Simulation summary

## CdS₂Zn (No. 156), neutral Sᵢ center, 32-atom host supercell
hybrid DFT (HSE06) results
calculated widest gap near the Fermi level: 2.271 eV
calculated gap between filled and empty levels: 2.271 eV

## HfS₂Se₂Zr (No. 6)
r2SCAN+D3(BJ) results
calculated widest gap near the Fermi level: 0.926 eV
calculated gap between filled and empty levels: 0.926 eV

## CdSSeZn (No. 156), neutral V_Se center (next to 4 Cd), 32-atom host supercell
HSE06@PBE results
calculated widest gap near the Fermi level: 1.823 eV
calculated gap between filled and empty levels: 1.823 eV
measured: Cd0.5Zn0.5S0.5Se0.5 (wurtzite, P63mc): band gap = 2.45 eV (film, 300 K, optical transmission)

## stishovite (O₂Si) (No. 136), Sn_Si center, site fraction 1/8
DFT-LDA results
calculated widest gap near the Fermi level: 4.473 eV
calculated gap between filled and empty levels: 4.473 eV
measured: undoped O2Si (P42/mnm): optical gap = 8.75 eV (single crystal, 290 K, optical absorption threshold)

## GeSiC2 (P3m1), under -1% of biaxial strain in the (0001) plane
DFT (PBEsol) results
calculated widest gap near the Fermi level: 1.530 eV
calculated gap between filled and empty levels: 1.530 eV

## GeO₆Si₂ (No. 5)
HSE06@PBE results
calculated widest gap near the Fermi level: 6.491 eV
calculated gap between filled and empty levels: 6.491 eV

## diamond cubic Si (Fd-3m), neutral H interstitial, 32-atom cell
PW91 results
calculated widest gap near the Fermi level: 0.407 eV
calculated gap between filled and empty levels: 0.000 eV
measured: undoped Si (diamond cubic, Fd-3m): band gap = 1.1 eV

## AlGaN₂ (No. 156), Ti_Al center (site 3 of 3), 16.7% Ti doping
DFT (PBEsol) results
remark: doubtful: the moment doesn't fit the electron count, so bands are partly filled on this k-mesh
calculated widest gap near the Fermi level: 1.620 eV
calculated gap between filled and empty levels: 0.000 eV

## SnGe5N8 (R-3m)
hybrid DFT (HSE06) results
calculated widest gap near the Fermi level: 2.310 eV
calculated gap between filled and empty levels: 2.310 eV

## CdMgO₃Zn (No. 156), In_Zn center, site fraction 1/4
DFT (PBEsol) results
calculated widest gap near the Fermi level: 0.735 eV
calculated gap between filled and empty levels: 0.000 eV

## FeNbSb half-Heusler, Se_Sb center, site fraction 1/8
DFT (PBEsol) results
calculated widest gap near the Fermi level: 0.569 eV
calculated gap between filled and empty levels: 0.000 eV
measured: undoped FeNbSb (F-43m): band gap = 0.41 eV (room-temperature FTIR reflectance)

## orthorhombic H₂Sr, Ca_Sr center, site fraction 1/8
HSE06@PBE results
calculated widest gap near the Fermi level: 4.172 eV
calculated gap between filled and empty levels: 4.172 eV